DFT results

We ran SCAN on SnCaO2 (P4mm, #99) and found that its theoretical band gap is 1.81 eV. In the lab, unstrained AgBr (phase not stated) shows a smallest direct gap of 4.44 eV (4.2 K, exciton peak plus binding energy, optical absorption). When rocksalt AgBr (Fm-3m, #225) (-1% isotropic strain within the (111) plane) is calculated with GW (G₀W₀@LDA), the theoretical smallest direct gap is 3.891 eV. We ran PBE+D3(BJ) on WSSe (P-6m2, #187) (P-6m2 chemical order, 5% hetero-pairs) and found that its energy relative to the P-6m2 order with 30% unlike pairs is -0.956 meV/atom. We ran PET-MAD-S 1.6 (machine-learned potential) on AlIn3Sc2N6 (Amm2, #38) (-3% [010] uniaxial strain) and found that its energy relative to the unstrained cell is 8.706 meV/atom and its uniaxial stress, positive in tension is -8.526 GPa. In the lab, unstrained ZnS (4-layer polytype, P63mc) shows a volume of 19.81 Å³/atom (diffraction). We ran GGA-PBEsol on 4H-ZnS (+0.8% isotropic strain within the (0001) plane) and found that its volume is 19.4 Å³ per atom. When a 2D sheet of Li4OI2 (in-plane strain: +1.5%, biaxial) is calculated with PET-OMAD-S (machine-learned potential), the energy relative to the unstrained cell is 1.889 meV/atom and the mean in-plane stress, positive in tension is 0.856 N/m. We ran vdW-DF-cx on Sn3V2S2Se8 (P3m1) and found that its density of states within about 0.4 eV of the Fermi level is 0.418 states/eV per atom, its spin polarisation near the Fermi level is 72.30 % and its largest spin moment on one atom is 1.446 μB. We ran GGA-PBEsol on ordered W0.2Mo0.8As0.8P0.2 (Cm, #8) (+1.6% isotropic strain within the (001) plane) and found that its volume is 15.8 Å³ per atom. When PbSrRu2O6 (Fm-3m) is calculated with LAK, the net moment is 0.41 μB per atom. We ran r2SCAN+D3(BJ) on Ga2TeSe (P3m1) (at 6 GPa) and found that its volume is 23.9 Å³ per atom. When Al8Mn4Zr (I4/mmm, #139) (under 2 GPa) is calculated with GGA-PBEsol, the theoretical band gap is 0.00 eV. When ordered Ga0.5Al0.5As (Cc, #9) is calculated with RPBE (remark: doubtful: it includes the strain energy of another functional's geometry), the energy relative to the Cm order is -0.056 meV/atom.